DFT results

Zn₂PtAg [Pmmm] by DFT (PBEsol) -> Poisson's ratio (Voigt–Reuss–Hill average) 0.365, vL (polycrystal) 4.090 km/s, transverse elastic wave velocity in the polycrystal 1.886 km/s, Debye temperature from elastic constants 258.9 K
Fe3Ge [Pm-3m] by DFT-LDA (remark: without LO-TO splitting) -> top zone-centre optical mode 289 cm-1
In₂BiSbS₂ [Cm], uniaxial strain ε = -1% along [010] by rVV10 -> average volume per atom 30 Å³ per atom
TiMoGe₄ [Cmmm] by HISS -> calculated energy band gap 0.0 eV
RbBiSeTe [R3m] by HSEsol -> calculated energy band gap 1.7 eV
Sr4S2BrCl3 [Cm] by r2SCAN meta-GGA -> reciprocal of the direction-averaged inverse hole effective mass 1.314 mₑ
beta-Si₃N₄ [P6₃/m], applied [0001]–[11-20] shear of +3.38% by DFT (PBEsol) (remark: without LO-TO splitting) -> top zone-centre optical mode 1040 cm-1; vs expt.: unstrained Si3N4 (P63/m): highest zone-centre phonon 1047 cm⁻¹ (Raman)
MgCdMo2N4 [P-3m1] by r2SCAN meta-GGA -> volumetric mass density 7.518 g/cc, average distance from each atom to its closest neighbor 2.167 angstrom, a-axis lattice constant 2.934 angstrom, c lattice constant 11.40 angstrom, ⟨d⟩ from the Cd site to its 6 NNs 2.428 angstrom
SrMgPdSi₂ [I-4m2] by DFT (PBEsol) -> elastic tensor component C33 158.8 GPa, elastic tensor component C44 59.12 GPa, unscreened plasma energy averaged over polarisation directions 4.372 eV, intraband plasma frequency ωp (E ∥ ab) 4.392 eV, free-carrier plasma energy in the c direction 4.331 eV, direction-averaged ρλ 17.79 10⁻¹⁶ Ω m²
LiAgTe [Cmme] by r2SCAN meta-GGA -> average volume per atom 27 Å³ per atom
Ba2SrIn [P4/mmm] by r2SCAN meta-GGA -> a-axis lattice constant 4.326 angstrom, c lattice constant 10.79 angstrom, volumetric mass density 3.924 g/cc, average distance from each atom to its closest neighbor 3.817 angstrom
SrZnO2 [Pnma] by r2SCAN+D3(BJ)-ATM -> formation energy from the elements -2.4 eV atom⁻¹
Cd4SnSiO8 [I-4] by r2SCAN+D3(BJ)-ATM -> formation energy from the elements -1.7 eV atom⁻¹
ordered La₃N₂Se₀.₅S₀.₅ [C2/m] by r2SCAN+SOC (remark: doubtful: it includes the strain energy of another functional's geometry) -> ΔH_mix relative to La₃N₂S (P-3m1) and La₃N₂Se (P-3m1) 3.532 meV per atom
BaMgIn₃ [I4mm] by DFT (PBEsol) (remark: without LO-TO splitting) -> top zone-centre optical mode 257 cm-1
V₅RhGa₂ [P-4m2] by HSE06 hybrid DFT (remark: doubtful: it includes the strain energy of another functional's geometry) -> formation energy from the elements -0.5 eV atom⁻¹
In₂Ge₂S₇ [C2/m] by DFT (PBEsol) -> mean radius of the first coordination shell around the sulfur site 2.226 angstrom
IrAuIn₂ [Fm-3m] by DFT (PBEsol) -> direction-averaged ρλ 9.277 10⁻¹⁶ Ω m²
NbPt [P2/m] by PET-OMat-S (machine-learned potential) -> K0 221 GPa
ordered GaTe₀.₅S₀.₅ [P6₃mc], external pressure of 3 GPa by DFT-LDA -> calculated energy band gap 0.2 eV
ZrRu₂TaN₄ [P2/m] by DFT (PBEsol) -> mean density of states in a window of roughly ±0.2 eV centred on EF 0.377 states/eV per atom, shear modulus (VRH average) 154.3 GPa, modulus of elasticity (Hill average) 399.7 GPa, Poisson's ratio (Voigt–Reuss–Hill average) 0.295, vL (polycrystal) 6.995 km/s, transverse elastic wave velocity in the polycrystal 3.769 km/s
MgScIrPt [P4mm] by rSCAN -> mean density of states in a window of roughly ±0.2 eV centred on EF 0.262 states/eV per atom
CuInSb [P3m1], at the lattice parameters of AuInSb by DFT (PBEsol) -> mean density of states in a window of roughly ±0.2 eV centred on EF 0.458 states/eV per atom, avg. Fermi velocity vF 9.671 10⁵ m/s, unscreened plasma energy averaged over polarisation directions 7.033 eV, intraband plasma frequency ωp (E ∥ ab) 7.001 eV, free-carrier plasma energy in the c direction 7.096 eV, direction-averaged ρλ 10.11 10⁻¹⁶ Ω m²
BaSrMnWO₆ [F-43m] by HSE12s (remark: doubtful: the cell and its end members may not have kept one structure) -> ΔH_mix relative to Ba₂MnWO₆ (Fm-3m) and Sr₂MnWO₆ (Fm-3m) 5.294 meV per atom